formula & space group & case & functional & remark & mean atomic volume [Å³ per atom] & observed \\
\hline
RbGeH3 & P21/m & - & hybrid DFT (HSE06) & - & 19.5 & - \\
Mg8Ni3Rh & No. 12 & - & DFT (PBEsol) & - & 16.6 & - \\
RbCs2TeF & No. 123 & - & SevenNet-0 (machine-learned potential) & - & 39.3 & - \\
Mg2CdZnO4 & No. 115 & - & OFR2 & - & 12.8 & - \\
NiZnAs & No. 129 & - & GAM & - & 14.9 & - \\
Hg3SSe2 & No. 9 & - & r2SCAN+D3(BJ)-ATM & - & 28.0 & - \\
RbHS & I4/m & - & PET-OMat-S (machine-learned potential) & - & 23.9 & - \\
NiCu2In4 & No. 166 & - & PET-MAD-S 1.6 (machine-learned potential) & - & 19.2 & - \\
SrFeF6 & No. 148 & - & AM05 & doubtful & 14.2 & - \\
ZrGaAl2 & Fmmm & - & HISS & - & 17.4 & - \\
Ca3SnF2 & Cmcm & +1.6% biaxial strain in the (001) plane & r2SCAN+D3(BJ) & - & 23.0 & - \\
ordered Cd0.75Zn0.25Te & No. 38 & - & r2SCAN+rVV10+SOC & - & 32.9 & - \\
La4Al4SeS & C2/m & - & HISS+SOC & - & 26.1 & - \\
Lu2Si2S7 & No. 12 & - & DFT (r2SCAN) & - & 23.6 & - \\
Hf3Ru2Pd & No. 123 & - & DFT (r2SCAN) & - & 17.3 & - \\
CuIrS2 & P21/m & - & PET-OMat-S (machine-learned potential) & - & 18.7 & - \\
Sr2IrH5 & No. 107 & +1.2% uniaxial strain along [001] & mBEEF & - & 14.3 & - \\
dolomite (CaMgC2O6) & - & +1% uniaxial strain along [0001] & PET-OMAD-S (machine-learned potential) & - & 10.7 & unstrained CaMgC2O6 (R-3): volume 10.69 Å³/atom (diffraction) \\
Y2InGaSe & No. 8 & - & DFT (r2SCAN) & - & 24.2 & - \\
1T-silicon ditelluride & No. 164 & - & r2SCAN+D3(BJ) & - & 27.8 & - \\
In2GaAuO6 & No. 2 & - & hybrid DFT (HSE06) & - & 11.5 & - \\
Hf4CoPd & No. 123 & - & DFT (PBEsol) & - & 17.9 & - \\
Pb4MgS3Se2 & No. 107 & - & DFT (r2SCAN) & - & 26.4 & - \\
NiPtAl2 & No. 123 & - & AM05 & - & 13.1 & - \\
VSeTe & No. 12 & - & PET-OMat-S (machine-learned potential) & doubtful: it relaxed to a cell whose proportions differ from the given one's by over 8% & 26.7 & - \\
Y3Ir2Zn & P4/mmm & - & hybrid DFT (HSE06) & - & 20.8 & - \\
Sc6SnSiO2 & No. 225 & - & HSE12s & - & 16.6 & - \\
Ga2AlP2As & No. 164 & at 3 GPa & hybrid DFT (HSE06) & - & 16.7 & - \\
InB3N4 & No. 115 & - & DFT (r2SCAN) & - & 7.8 & - \\
WSnMo2S8 & No. 187 & - & HSE06+D3(BJ) & - & 17.7 & - \\
WIr & No. 129 & - & DFT (r2SCAN) & - & 15.1 & WIr (Pmma): volume 14.78 Å³/atom (diffraction) \\
TiNiSi4 & No. 166 & +0.75% uniaxial strain along [11-20] & DFT (r2SCAN) & - & 14.7 & - \\